{"compound": "zinc-blende CdTe", "space_group": "F-43m", "method": "MS2", "calculated band gap Eg [eV]": 1.02, "measured": "band gap 1.45 eV (bulk)"}
{"compound": "Bi2 Pb1 Se4", "system": "two-dimensional crystal", "method": "HSE06@PBE", "calculated band gap Eg [eV]": 1.34}
{"compound": "Al1 C1 Ta1 Zr1", "space_group": "P3m1", "method": "PBE", "calculated band gap Eg [eV]": 0.00}
{"compound": "ordered Si0.125Ge0.875", "space_group": "P-43m", "method": "GW (G0W0@PBEsol)", "calculated band gap Eg [eV]": 0.73}
{"compound": "ordered InGa0.5Al0.5O3", "space_group": "Cm", "method": "HSE06@PBE", "calculated band gap Eg [eV]": 3.15}
{"compound": "Bi2OS2", "space_group": "P4/nmm", "method": "HSE06@PBE", "calculated band gap Eg [eV]": 1.17, "measured": "band gap 0.99 eV (tetragonal layered, CeOBiS2 type, powder, diffuse reflectance)"}
{"compound": "K2Ge2Se5", "space_group": "P21/m", "system": "+6.75% shear strain between [001] and [010]", "method": "PBE0", "remark": "doubtful: the k-points may have missed a band edge, or a crossing of bands", "calculated band gap Eg [eV]": 3.52}
{"compound": "C4 Nb1 Ti3", "space_group": "Pmmm", "system": "(001) biaxial strain, ε = -1.2%", "method": "r2SCAN+rVV10", "calculated band gap Eg [eV]": 0.00}
{"compound": "orthorhombic perovskite sodium metaantimonate", "method": "HSE06@PBE", "calculated band gap Eg [eV]": 2.81, "measured": "NaSbO3 (ilmenite, R-3): band gap 3.6 eV"}
{"compound": "gamma-gallium monoselenide", "system": "(0001) biaxial strain, ε = +3%", "method": "HSE06@PBE", "calculated band gap Eg [eV]": 0.70, "measured": "unstrained GaSe (R3m): band gap 2.0 eV"}
{"compound": "ordered In0.5Ga0.5S", "system": "two-dimensional crystal", "method": "PBE0@PBE", "calculated band gap Eg [eV]": 3.57}
{"compound": "AuBe5-type LuCu5", "system": "(001) biaxial strain, ε = -1%", "method": "PBEsol", "calculated band gap Eg [eV]": 0.00}
{"compound": "Cd1 K1 Sb1", "space_group": "P6_3mc", "method": "PBEsol", "calculated band gap Eg [eV]": 0.00}
{"compound": "Li4 Nb3 Ti1", "space_group": "Im-3m", "method": "PBEsol", "calculated band gap Eg [eV]": 0.00}
{"compound": "α-Bi2SeO5", "system": "uniaxially strained by +1.5% along [001]", "method": "HSE06@PBE", "calculated band gap Eg [eV]": 3.89}
{"compound": "C2 Hf1 Si1", "space_group": "P3m1", "method": "GW (G0W0@PBE)", "calculated band gap Eg [eV]": 1.05}
{"compound": "ordered In0.5Ga0.5P0.75As0.25", "space_group": "Pmm2", "system": "uniaxially strained by -2% along [100]", "method": "HSE06@PBE", "calculated band gap Eg [eV]": 1.27}
{"compound": "InGaPAs", "space_group": "R3m", "method": "LDA", "calculated band gap Eg [eV]": 0.00}
{"compound": "cubic boron monoarsenide", "space_group": "F-43m", "method": "HSE06@PBE", "calculated band gap Eg [eV]": 1.85, "measured": "band gap 1.83 eV (zincblende, single crystal, UV-Vis transmission)"}
{"compound": "BaMgBiCl", "space_group": "P4/nmm", "method": "SCAN", "calculated band gap Eg [eV]": 0.00}
{"compound": "Co4 Hf5 Ni1", "space_group": "P4/mmm", "system": "ε_biax = +3% in the (001) plane, all other strains zero", "method": "LDA", "calculated band gap Eg [eV]": 0.00}
{"compound": "Cl1 O4 Sc1 Y2", "space_group": "P4/mmm", "system": "at the lattice parameters of DyY2O4Cl", "method": "PBE", "calculated band gap Eg [eV]": 1.74}
{"compound": "SnO2 (tin(IV) oxide)", "space_group": "P4_2/nmc", "method": "GW (G0W0@LDA)", "calculated band gap Eg [eV]": 2.15, "measured": "SnO2 (P42/mnm): band gap 3.6 eV (bulk)"}
{"compound": "Hf1 N1 Ta1", "space_group": "Pm", "system": "ordered, space group Pm, 42% unlike pairs", "method": "optB88-vdW", "calculated band gap Eg [eV]": 0.00}